DFT results

Formula & Space group & System & Theory & Result & measured \\
\hline
TiSi$_2$O$_6$ & C2 & -1% biaxial strain parallel to (001) & HSE06 hybrid DFT & theoretical electronic band gap 6.00 eV & - \\
cubic LAO & Pm$\bar{3}$m & - & PBEsol+D3(BJ) & theoretical minimum direct band gap 3.549 eV & LaAlO3 (R-3c): band gap 5.6 eV (single crystal, optical measurement) \\
wurtzite cadmium oxide & - & - & r2SCAN meta-GGA & atomic volume 16.5 Å^3/atom & CdO (Fm-3m): volume 12.95 Å³/atom (diffraction) \\
TiSc$_3$N$_4$ & Pm$\bar{3}$m & +3% [111] uniaxial strain & DFT (PBEsol) & atomic volume 10.8 Å^3/atom & - \\
Tl2IBr & P4/mmm & - & HSEsol & theoretical electronic band gap 2.10 eV & - \\
AgSe$_3$ & P4/mmm & - & DFT-LDA & electronic DOS in a window of about ±0.2 eV centered on the Fermi energy 0.416 states/eV per atom; mean Fermi velocity ⟨v$_F$⟩ 11.11 10⁵ m/s & - \\
GaInSc$_2$O$_6$ & P$\bar{3}$m1 & -1.5% [0001] uniaxial strain & SevenNet-l3i5 (machine-learned potential) & E$_{strained}$ − E$_{unstrained}$ 1.903 meV per atom; applied uniaxial stress (σ > 0 for tension) -3.207 GPa & - \\
Bi$_3$Pt$_2$As & P2$_1$ & - & PET-OMAD-S (machine-learned potential) & atomic volume 23.4 Å^3/atom & - \\
In2S3 & I41/amd & - & PET-MAD-S 1.6 (machine-learned potential) & atomic volume 23.9 Å^3/atom & volume 23.49 Å³/atom (293 K, diffraction) \\
Sc2Sb2S3Te3 & Cm & - & DFT (PBE) & theoretical electronic band gap 1.03 eV & - \\
ordered Zr$_{0.5}$Ti$_{0.5}$Ge & Pmmn & - & DFT (PBE) & electronic DOS in a window of about ±0.2 eV centered on the Fermi energy 0.429 states/eV per atom & - \\
Sn$_2$CuAg$_5$ & Pmm2 & applied [010]–[100] shear of +2.25% & DFT (PBE) & electronic DOS in a window of about ±0.2 eV centered on the Fermi energy 0.289 states/eV per atom; E$_{strained}$ − E$_{unstrained}$ 0.776 meV per atom; shear stress component 0.592 GPa & - \\
zinc-blende ZnTe & - & -1% biaxial strain parallel to (001) & Stillinger-Weber (force field) & atomic volume 28.1 Å^3/atom & unstrained ZnTe (F-43m): volume 28.22 Å³/atom (diffraction) \\
Ga$_2$AlPAs$_2$ & Imm2 & - & PET-OMat-S (machine-learned potential) & enthalpy of formation -0.42 eV atom⁻¹ & - \\
Sr$_3$VSbBi$_2$ & Cmce & - & DFT (PBE) & a-axis lattice constant 20.72 Å; unit cell dimension b 7.061 Å; unit-cell parameter c 13.84 Å & - \\
CaCdLi10 & P6/mmm & - & PET-OMAD-S (machine-learned potential) & elastic constant C$_{11}$ 23.73 GPa; elastic constant C$_{12}$ 11.59 GPa; elastic constant C$_{13}$ 9.01 GPa; elastic constant C$_{33}$ 24.54 GPa; elastic constant C$_{44}$ -0.48 GPa & - \\